DFT results

1. trigonal TlNaO in P3m1: r2SCAN computed least direct gap 2.00 eV
2. monoclinic ScBe2F7 in C2/c: PBE0 computed least direct gap 10.33 eV, density 1.95 g/cm³, energy above competing phases 11 meV/atom
3. monoclinic Tl2Cd3C4N8 in C2/m: HSE06 computed least direct gap 2.62 eV
4. Zn2CoO3 in Cmc21: HSE06 computed least direct gap 2.20 eV
5. monoclinic CuLi5F6 in C2/m: HSE06 computed least direct gap 4.27 eV, density 3.32 g/cm³, energy above competing phases 93 meV/atom
6. orthorhombic AgRbI2 in Cmcm: HSE06 computed least direct gap 3.12 eV
7. MnTcBr6 in Imm2: r2SCAN+U+rVV10 computed least direct gap 0.99 eV
8. trigonal HfCs2F6 in P-3m1: HSEsol computed least direct gap 9.53 eV, density 5.36 g/cm³, energy above competing phases -29 meV/atom
9. LiCu3P8 in P-1: HSE06 computed least direct gap 1.69 eV, density 3.72 g/cm³, energy above competing phases -1 meV/atom
10. orthorhombic Ti2LaLiO6 in Pmc21: HSE06 computed least direct gap 4.64 eV
11. orthorhombic TiBaS3 in C2221: HSE06 computed least direct gap 0.58 eV, density 4.03 g/cm³ [observed: TiBaS3 (quasi-1D hexagonal, P63cm): band gap 0.28 eV (optical absorption)]
12. orthorhombic Bi2MgSrCs2 in Pccm: PBE computed least direct gap 0.70 eV